DFT results

Calculations on tetragonal Sc₂O₂Se (I4/mmm, No. 139) with rev-vdW-DF2 yield a volume of 14.7 A^3/atom. Calculations on TiSi (Cmmm) (+1% uniaxial strain along [100]) with DFT-PBE yield a volume of 14.6 A^3/atom. Calculations on trigonal In₄AlBN₆ (P3m1, No. 156) with DFT-PBEsol yield a volume of 13.1 A^3/atom. With MACE-MPA-0 (machine-learned potential), we obtain for HfZrMo4 (F-43m) a volume of 18.1 A^3/atom. Calculations on NaCl-type mercuric telluride with DFT (LDA) yield a volume of 26.7 A^3/atom. Measurements on HgTe (F-43m) find a volume of 33.85 Å³/atom (diffraction). With PET-OMAD-S+D3(BJ) (machine-learned potential), we obtain for trigonal Mo₂Se₃Te (P3m1, No. 156) (biaxial ε∥ = -1%, (0001) plane) a volume of 19.4 A^3/atom. Calculations on TiSi2-type titanium digermanide with optB86b-vdW yield a volume of 15.8 A^3/atom. As measured, TiGe2 (Fddd) has a volume of 15.97 Å³/atom (diffraction). With DFT-PBEsol, we obtain for trigonal RhCo (P3m1, No. 156) (P3m1-ordered, unlike-pair fraction 12%) a volume of 12.2 A^3/atom. Calculations on WMoTe4 (P21/m) (+3% uniaxial strain along [100]) with PBE+D3(BJ) yield a volume of 24.7 A^3/atom. Calculations on B2 cobalt monoaluminide (Pm3̄m, No. 221) with revPBE yield a volume of 11.9 A^3/atom. Calculations on Cs2Se (Pnma) (started as P21/c) with DFT-r2SCAN yield a volume of 44.9 A^3/atom. With DFT-PBE, we obtain for L12 NbRu₃ a volume of 14.8 A^3/atom.